Benchmark for EuCu5In (R-3m)

Lattice constant a: calculated: PBE+U 5.153 Å | lab: 5.093 Å
Volume: calculated: DFT (r2SCAN) 15.82 Å³/atom; PBE+U 16.73 Å³/atom | lab: 16.35 Å³/atom (293 K, diffraction)
Lattice constant c: calculated: PBE+U 30.56 Å | lab: 30.557 Å (293 K, diffraction)